1. Y2FeCrO6 (P21/c): r²SCANh largest site-resolved magnetic moment 3.94 μ_B, magnetic polarization J 0.00 T, ferromagnetic stabilization energy relative to the lowest competing magnetic order -99 meV per magnetic atom
2. MnFe4SiB2 (C2/m): DFT-r2SCAN largest site-resolved magnetic moment 2.57 μ_B, magnetic polarization J 1.69 T, magnitude of the spin polarisation of the Fermi-level density of states 18 %, ferromagnetic stabilization energy relative to the lowest competing magnetic order 49 meV per magnetic atom [expt.: MnFe4SiB2 (alloy, tetragonal Cr5B3 type, I4/mcm): saturation moment per atom 1.065 μB (5 K, SQUID magnetometry)]
3. MnCoB3 (Cmcm): DFT-r2SCAN largest site-resolved magnetic moment 2.59 μ_B, magnetic polarization J 0.00 T, magnitude of the spin polarisation of the Fermi-level density of states 0.00 %, ferromagnetic stabilization energy relative to the lowest competing magnetic order -94 meV per magnetic atom
4. MnVO4 (Imma): r²SCAN+U largest site-resolved magnetic moment 3.28 μ_B, magnetic polarization J 0.00 T, ferromagnetic stabilization energy relative to the lowest competing magnetic order -36 meV per magnetic atom
5. Ca11Fe2N10 (Cm): DFT-r2SCAN (remark: the magnetic order is undecided) largest site-resolved magnetic moment 1.47 μ_B, magnetic polarization J 0.00 T, ferromagnetic stabilization energy relative to the lowest competing magnetic order -1 meV per magnetic atom
6. GeW17Se36 (P-6m2): r²SCAN+rVV10 (remark: the magnetic order is undecided) largest site-resolved magnetic moment 0.19 μ_B, magnetic polarization J 0.02 T, ferromagnetic stabilization energy relative to the lowest competing magnetic order 0.0 meV per magnetic atom
7. Hf2Co3Ni4 (Fmmm): DFT-r2SCAN (remark: the magnetic order is undecided) largest site-resolved magnetic moment 1.66 μ_B, magnetic polarization J 0.00 T, magnitude of the spin polarisation of the Fermi-level density of states 0.00 %, ferromagnetic stabilization energy relative to the lowest competing magnetic order -1.4 meV per magnetic atom
8. MnCo3Ge2 (P-3m1): DFT-r2SCAN largest site-resolved magnetic moment 3.34 μ_B, magnetic polarization J 1.03 T, magnitude of the spin polarisation of the Fermi-level density of states 48 %, ferromagnetic stabilization energy relative to the lowest competing magnetic order 17 meV per magnetic atom